Q: What does AM05 give for trigonal Mg3HgZn2O6 (space group P3m1) (remark: doubtful: it includes the strain energy of another functional's geometry)?
A: The formation energy per atom is -1.82 eV/atom.

Task: estimate the PBE+U result for Gd4Ni3Al16 (space group P4/mmm).
Answer: theoretical gap between occupied and unoccupied bands at the sampled k-points (may overestimate the band gap, reported as 0 below 0.1 eV) 0.00 eV

Q: What does rev-vdW-DF2 give for tetragonal CdSnO2 (space group P4mm) (at a pressure of 3 GPa)?
A: The mean atomic volume is 15.9 Å³ per atom.

Q: What does r2SCAN give for ThPd2H2 (space group P6/mmm)?
A: The lowest ω_opt(Γ) (< 0 if imaginary) is 58.82 cm⁻¹.

Task: estimate the PBEsol result for tetragonal ordered Ge0.5Sn0.5O2 (space group I4_1md) (remark: doubtful: it includes the strain energy of another functional's geometry).
Answer: formation energy per atom -1.73 eV/atom

Q: What does PBE give for monoclinic ordered PbS0.5Se0.5 (space group P2_1/m) (under uniaxial strain of -2.4% in the [001] direction)?
A: The mean atomic volume is 28.3 Å³ per atom.

Q: What does PBE+SOC give for KCl?
A: The reciprocal of the direction-averaged inverse hole effective mass is 1.702 m0.

Q: What does WC give for FeB (space group Pnma) (-1.2% uniaxial strain along [010])?
A: The density of states within about 0.2 eV of the Fermi energy is 0.762 states/eV per atom, the degree of spin polarisation around EF is -76.40 % and the largest local spin magnetic moment μ_spin is 1.185 Bohr magnetons.
Experimentally, unstrained FeB (Pnma) has an ordered moment of 1.1 μB (for Fe, 4 K, magnetisation).